With MACE-MPA-0 (machine-learned potential), we obtain for LaAlNb₂O₈ (Cm, monoclinic) (remark: doubtful: it relaxed to a cell whose proportions differ from the given one's by over 8%) a volume of 14.9 Å³ per atom. In the lab, CaSe (Fm-3m) shows an electron affinity of 2.32 eV (temperature dependence of conductivity and thermionic emission). With HSE06@PBE, we obtain for the rock-salt CaSe(001) surface (Fm3̄m, cubic) (8.8 Å film) an electron affinity of 1.90 eV. Calculations on a sheet of FeCoSeTe (Pmm2) (2 layers) with rev-vdW-DF2 (remark: doubtful) yield a cleavage energy of 0.45 J/m^2. With PBE, we obtain for the W₃Mo(0001) surface (R3̄m, rhombohedral) (3.7 Å film) a N(E) within ~0.2 eV of E_F of 1.056 states/eV per atom. Calculations on the (010) surface of C54 TiSi2 (Fddd) (12.3 Å film) with PBEsol yield a N(E) within ~0.2 eV of E_F of 0.505 states/eV per atom. Calculations on RuMo₃Si₈ (Cmmm, orthorhombic) with PET-OMAD-S (machine-learned potential) yield an enthalpy of formation of -0.25 eV per atom. With r2SCAN, we obtain for a 2D form of Ge₂Sb₄SeTe₇ (Cm, monoclinic) (1 layer) (remark: doubtful) an electron affinity of 4.18 eV. Measurements on the (110) surface of Mo (Im-3m) find a work function of 4.95 eV ((110) face). Calculations on the (110) surface of Mo (Im-3m) (15.6 Å film) with r2SCAN yield a work function of 4.57 eV.